* scandium aluminum gallium oxide Sc₂AlGaO₆ in R3, no. 146: PBE mean atomic volume 10.6 Å3/atom
* SiGe in P3m1, (11-20) surface, 8.0 Å film, hydrogen-capped: PBE surface energy referenced to the bulk and molecular H₂ 0.222 J m⁻²
* scheelite-type WPbO₄(0 0 1) slab, t_film = 14.9 Å: SevenNet-0 (machine-learned potential) surface energy γ 0.23 J m⁻²
* zinc-blende SnGe: LDA K_0 56 GPa
* yttrium scandium nitride YSc₄N₅ in I4/m, no. 87: LDA (remark: doubtful: it includes the strain energy of another functional's geometry) formation energy -2.31 eV/atom
* iron nickel boride FeNiB₂ in P2₁/m, no. 11, (0 1 0) surface, t_film = 6.0 Å: PET-MAD-S 1.6 (machine-learned potential) surface energy γ 3.05 J m⁻²
* GeSi2O6 in C2: MACE-MPA-0+D3(BJ) (machine-learned potential) mean atomic volume 13.0 Å3/atom
* zirconium titanium nitride ZrTiN₂ in R3̄m, no. 166, neutral v_Ti, 28-atom simulation cell: LAK mean density of states in a window of roughly ±0.4 eV centred on E_F 0.282 states/eV per atom
* cesium potassium thallium oxide Cs₃KTl₄O₄ in P1, no. 1: r2SCAN formation energy -1.08 eV/atom
* Na4MnN2S in P4/mmm, neutral Na vacancy (10-fold site), 32-atom cell: PBEsol mean density of states in a window of roughly ±0.4 eV centred on E_F 0.426 states/eV per atom, spin polarization near the Fermi level -0.36 %, largest single-site spin moment (m_max) 0.100 μ_B
* GeSi₃(1 0 0) slab in C2, no. 5, 6.7 Å layer with hydrogen surface passivation: PBE EA 3.74 eV
* MoSeTe in C2/m, no. 12, atomically thin sheet, 1-layer: HSE06@PBE computed band gap E_g 1.60 eV
* magnesium cadmium zinc oxide MgCdZnO₃ in P3m1, no. 156, (112̄0) surface, t_film = 5.0 Å: PBEsol EA 4.10 eV
* IrSbTe(1 0 0) slab in Pca2₁, no. 29, t_film = 12.8 Å: HSE06@PBE ionization energy 5.14 eV
* GeSi₅C₅Sn in P3m1, no. 156, Sb_Si (site 1 of 5), 1/15 substitution: LDA (remark: doubtful: it includes the strain energy of another functional's geometry) ΔE_sub 3.69 eV
* sodium tantalum niobium oxide Na₂TaNbO₆ in R3̄, no. 148, neutral Na_Nb, 40-atom simulation cell: PBE average outward displacement of the defect's nearest neighbors 0.160 Å, largest displacement magnitude among host-lattice atoms 0.376 Å
* SbVSe4 in P-6m2, W substituting for V, under +2% of biaxial strain in the (0001) plane (on the ordered crystal's own axes), 1 in 4: rev-vdW-DF2 unit-cell parameter a 3.538 Å, lattice constant c 12.98 Å, average of the 6 shortest interatomic distances from the doping site 2.577 Å, atomic volume change ΔΩ/Ω_0 0.049 %
* 4H-SiC(101̄0) slab in P6₃mc, no. 186, 10.7 Å layer with hydrogen surface passivation: r2SCAN ionization energy 5.20 eV
* TaSiC₂ in R3m, no. 160: PBEsol mean atomic volume 12.2 Å3/atom
* intermetallic BaSrHgBi₂ in Ima2, no. 46: revTPSS mean density of states in a window of roughly ±0.4 eV centred on E_F 0.233 states/eV per atom
* scandium indium aluminum oxide ScIn₂AlO₆ in R3, no. 146: LDA (remark: doubtful: it includes the strain energy of another functional's geometry) formation energy -2.73 eV/atom
* hafnium zirconium selenide Hf₂ZrSe₆ in C2/m, no. 12, atomically thin sheet, thickness of 2 layers: HSE06 computed minimum vertical band gap 1.187 eV
* copper gallium oxide CuGaO₂, F_O (site 3 of 4) in a sheet, x_F = 25%: PBEsol mean density of states in a window of roughly ±0.4 eV centred on E_F 0.283 states/eV per atom
* BN in P6̄m2, no. 187: r2SCAN+rVV10 mean atomic volume 8.8 Å3/atom [measured: BN (F-43m): volume 5.91 Å³/atom (diffraction)]
* As₂Sb₂SeTeS₄, atomically thin sheet: MACE-MPA-0 (machine-learned potential) (remark: doubtful: it relaxed to a cell whose proportions differ from the given one's by over 8%) formation energy -0.13 eV/atom
* Cu₄IBr₃ in P4̄3m, no. 215: GFN1-xTB (tight binding) mean atomic volume 25.8 Å3/atom
* yttrium indium nitride YIn₂N₃ in P3̄m1, no. 164, neutral v_N (next to 3 In and 3 Y), 24-atom simulation cell: PBEsol average outward displacement of the defect's nearest neighbors 0.012 Å, largest displacement magnitude among host-lattice atoms 0.066 Å
* Zn₂KBO₃Cl₂ in R32, no. 155, Se_Cl, 1/8 substitution: PBEsol ΔE_sub 3.14 eV
* C54 TiSi2 in Fddd, (001) surface, 8.4 Å film: PET-OMat-S (machine-learned potential) surface energy γ 1.70 J m⁻²
* niobium tungsten sulfide NbWS₄ in Pm, no. 6, atomically thin sheet, 1-layer: PET-MAD-S 1.6 (machine-learned potential) (remark: doubtful: it includes the strain energy of another functional's geometry) formation energy -1.07 eV/atom
* chalcopyrite GaCuSe₂(1 1 0) slab, t_film = 4.0 Å: PBEsol ionization energy 5.61 eV
* rock-salt ZrC(0 0 1) slab in Fm3̄m, no. 225, t_film = 14.1 Å: RPBE mean density of states in a window of roughly ±0.2 eV centred on E_F 0.134 states/eV per atom